First-principles data

formula  space group  case  functional  remark  result  experiment
V2CO  R-3m  -4.5% biaxial strain in the (0001) plane, other dimensions held  PBE  -  DOS within ~0.2 eV of EF 0.535 states/eV per atom; mean carrier speed at the Fermi energy 4.070 10⁵ m/s; E_strained − E_unstrained 78.24 meV atom⁻¹; average in-plane normal stress (+ tensile, − compressive) -32.90 GPa  -
rhombohedral Ga₂NAs  R3m  -  r2SCAN+D4+SOC  -  DOS within ~0.2 eV of EF 0.111 states/eV per atom  -
fluorite-type cobalt disilicide  -  -2% uniaxial strain parallel to [111]  PBEsol  -  DOS within ~0.2 eV of EF 0.336 states/eV per atom; mean carrier speed at the Fermi energy 7.493 10⁵ m/s; E_strained − E_unstrained 4.495 meV atom⁻¹; tension-positive uniaxial stress -5.513 GPa  -
cubic intermetallic LiAg₇  Fm3̄m  +3% shear, axes [001] and [110]  PBEsol  doubtful: the k-mesh, or the interpolation on it, may be too coarse  DOS within ~0.2 eV of EF 0.283 states/eV per atom  -
CoNiSi2  Pmm2  -1.5% uniaxial strain along [001], other dimensions held  PBEsol  -  DOS within ~0.2 eV of EF 0.402 states/eV per atom; mean carrier speed at the Fermi energy 3.704 10⁵ m/s; near-EF spin polarization -21.71 %; largest local spin magnetic moment μ_spin 0.268 μB; E_strained − E_unstrained 3.574 meV atom⁻¹; tension-positive uniaxial stress -6.840 GPa  -
tetragonal GeGa₂Te₄  I4̄m2  -  PBE  -  DOS within ~0.2 eV of EF 0.621 states/eV per atom  -
cubic intermetallic TaW  Pm3̄m  -  r²SCAN  -  DOS within ~0.2 eV of EF 0.692 states/eV per atom; mean carrier speed at the Fermi energy 7.074 10⁵ m/s  -
L12 Pt3Sn  Pm-3m  at 2.5 GPa  r²SCAN  -  DOS within ~0.2 eV of EF 0.279 states/eV per atom; mean carrier speed at the Fermi energy 3.287 10⁵ m/s; melting temperature Tm 1416 K  Pt3Sn (Pm-3m) at ambient pressure: melting point = 1675 K (polycrystal, differential thermal analysis)
CaCu5-type LaNi5  P6/mmm  -  r²SCAN  -  DOS within ~0.2 eV of EF 0.688 states/eV per atom; near-EF spin polarization -56.37 %; largest local spin magnetic moment μ_spin 0.431 μB  -
gold (Au)  -  (001) in-plane biaxial strain of +1.5%  r²SCAN  -  DOS within ~0.2 eV of EF 0.273 states/eV per atom; mean carrier speed at the Fermi energy 14.25 10⁵ m/s  -
orthorhombic zirconium iron hydride (ZrFeH₂)  Cmmm  -  TPSS  -  DOS within ~0.2 eV of EF 0.587 states/eV per atom; near-EF spin polarization -12.02 %; largest local spin magnetic moment μ_spin 1.067 μB  -
tetragonal intermetallic La₂Bi  I4/mmm  (001) in-plane biaxial strain of +2.25%  LDA  -  DOS within ~0.2 eV of EF 1.435 states/eV per atom  -
trigonal NbWS₃Se  P3m1  (0001) in-plane biaxial strain of +2%  r²SCAN  -  DOS within ~0.2 eV of EF 0.445 states/eV per atom  -
rhombohedral ordered HgS₀.₅Se₀.₅  R3̄m  -  r²SCAN  -  DOS within ~0.2 eV of EF 0.415 states/eV per atom; mean carrier speed at the Fermi energy 4.817 10⁵ m/s  -
orthorhombic intermetallic TiWAl₂  Pmmm  -  r²SCAN  -  DOS within ~0.2 eV of EF 0.464 states/eV per atom; mean carrier speed at the Fermi energy 4.509 10⁵ m/s  -
hexagonal intermetallic YSc  P6̄m2  +2.4% (0001) biaxial strain, out-of-plane dimension fixed  PBEsol  -  DOS within ~0.2 eV of EF 1.970 states/eV per atom; mean carrier speed at the Fermi energy 2.418 10⁵ m/s; E_strained − E_unstrained 10.26 meV atom⁻¹; average in-plane normal stress (+ tensile, − compressive) 2.624 GPa  -
cubic intermetallic Li₃Ag  Fm3̄m  -  LDA  -  DOS within ~0.2 eV of EF 0.378 states/eV per atom; mean carrier speed at the Fermi energy 7.224 10⁵ m/s; arithmetic mean of the Voigt and Reuss shear moduli 8.62 GPa; Hill-averaged Young's modulus 23.77 GPa; elastic stiffness coefficient c11 34.12 GPa; elastic stiffness coefficient c12 31.84 GPa  -
Co3Mn2S2  R-3m  -4.5% biaxial strain in the (0001) plane  PBE  -  DOS within ~0.2 eV of EF 0.772 states/eV per atom; near-EF spin polarization 69.41 %; largest local spin magnetic moment μ_spin 3.526 μB  -
Ti3Mo2Cu5  P3m1  at 10 GPa  SCAN  doubtful: the average over energy may be far from the value at the Fermi level itself, and can even change the other way  DOS within ~0.2 eV of EF 0.870 states/eV per atom  -
BiFeO3  R3c  spins ferromagnetic  PBEsol  -  DOS within ~0.2 eV of EF 0.587 states/eV per atom; near-EF spin polarization -63.71 %; largest local spin magnetic moment μ_spin 2.596 μB  BiFeO3 (rhombohedrally distorted perovskite, R3c): ordered moment = 4.11 μB (single crystal, for Fe)
W2MoGe3Si3  I4mm  +2% biaxial strain in the (001) plane, other dimensions held  revTPSS  doubtful: the average over energy may be far from the value at the Fermi level itself, and can even change the other way  DOS within ~0.2 eV of EF 0.146 states/eV per atom  -
trigonal TaTi₂C₂N  P3̄m1  -  LDA (VWN)  -  DOS within ~0.2 eV of EF 0.354 states/eV per atom  -
cubic intermetallic NbMn₂Al  Fm3̄m  at the lattice parameters of VMn₂Al  PBE  -  DOS within ~0.2 eV of EF 0.726 states/eV per atom; mean carrier speed at the Fermi energy 2.530 10⁵ m/s; near-EF spin polarization -86.84 %; largest local spin magnetic moment μ_spin 1.097 μB  -
gray antimony (Sb)  -  uniaxial strain ∥ [11̄00]: -2.25%, transverse dimensions constant  PBE  doubtful  DOS within ~0.2 eV of EF 0.093 states/eV per atom  -